Calculated properties

GeMnNi2 (space group Cmcm) by DFT-r2SCAN => volume 12.6 Å³ per atom
Ag3Pd4 (space group I4/mmm) by DFT-r2SCAN => volume 15.8 Å³ per atom
RbNa3Ca4Cl12 (space group Im-3) by r2SCAN+rVV10 => volume 26.7 Å³ per atom
Ni4Y11Zn9 (space group Cmmm) by DFT-r2SCAN => volume 20.9 Å³ per atom
Cl8H2RuTl (space group P-1) by r2SCAN+rVV10 => volume 22.7 Å³ per atom
CoLaN3 (space group P-1) by DFT-r2SCAN => volume 13.6 Å³ per atom
CoFe4Ir5 (space group Pmmm) by DFT-r2SCAN => volume 13.2 Å³ per atom
quasi-skutterudite Ca3Rh4Sn13 by DFT-r2SCAN => volume 23.2 Å³ per atom
Al3Mg2Pd2 (space group C2/m) by DFT-r2SCAN => volume 17.1 Å³ per atom
Ba2PtSn2 (space group C2/m) by DFT-r2SCAN => volume 32.4 Å³ per atom
CaCu2F12 (space group P-4m2) by r2SCAN+rVV10 => volume 13.1 Å³ per atom
Ga3Pd2RuSc3 (space group P-62m) by DFT-r2SCAN => volume 16.8 Å³ per atom
Ru6ScY5 (space group Immm) by DFT-r2SCAN => volume 18.9 Å³ per atom
Ca4MgTe5 (space group R-3m) by r2SCAN+rVV10 => volume 30.8 Å³ per atom
CuOSSc (space group P4/nmm) by DFT-r2SCAN => volume 13.6 Å³ per atom
F8Hg2V (space group C2/m) by r2SCAN+U => volume 13.6 Å³ per atom
AuRhSe4 (space group C2/m) by DFT-r2SCAN => volume 21.2 Å³ per atom
CuF6GaK (space group Pnma) by r2SCAN+U => volume 13.3 Å³ per atom [experiment: CuF6GaK (P21/c): volume 13.52 Å³/atom (diffraction)]
C18H22MgO14 (space group P-1) by r2SCAN+rVV10 => volume 8.7 Å³ per atom
RaSe5Sr4 (space group C2/m) by r2SCAN+rVV10 => volume 32.2 Å³ per atom
Cl5CuK3 (space group Ibam) by r2SCAN+rVV10 => volume 26.6 Å³ per atom
Br6CrRb3 (space group R-3c) by r2SCAN+U+rVV10 => volume 35.0 Å³ per atom
C15H10ClFO (space group P-1) by r2SCAN+rVV10 => volume 10.0 Å³ per atom
Au4ScY (space group P4/mmm) by DFT-r2SCAN => volume 19.6 Å³ per atom